Computed values

LaO2SbY in I4mm, tetragonal by MACE-MPA-0 (machine-learned potential) => volume 21.3 Å³ per atom
B3V2 in Cmcm, orthorhombic, uniaxial strain ∥ [100]: +1% by r2SCAN+rVV10 => volume 8.2 Å³ per atom [expt.: unstrained B3V2 (Cmcm): volume 8.41 Å³/atom (diffraction)]